Crystal & Symmetry & lab value & Functional & Mean atomic volume [A^3/atom] \\
\hline
ordered Ba$_{0.5}$Sr$_{0.5}$LaSe$_{2}$ & P2/m, #10 & - & r2SCAN+rVV10 & 30.3 \\
Zr$_{2}$CuAu$_{3}$Al$_{2}$ & P3m1, #156 & - & DFT (r2SCAN) & 17.7 \\
beta-gallium oxyhydroxide & - & GaO(OH) (Pnma): volume 8.19 Å³/atom (diffraction) & DFT (r2SCAN) & 7.9 \\
HfNbMnFe & P4mm & - & DFT (r2SCAN) & 14.9 \\
CaNiIn2 & Cmcm & - & DFT (r2SCAN) & 21.3 \\
cadmium metavanadate (CdV$_{2}$O$_{6}$) & Pbcn, #60 & CdV2O6 (C2/m): volume 12.01 Å³/atom (diffraction) & DFT (r2SCAN) & 11.1 \\
Cs$_{4}$KMg$_{3}$Br$_{12}$ & Im$\bar{3}$m, #229 & - & r2SCAN+rVV10 & 33.4 \\
Cu$_{3}$PdCl$_{8}$ & C2/m, #12 & - & r2SCAN+U+rVV10 & 21.9 \\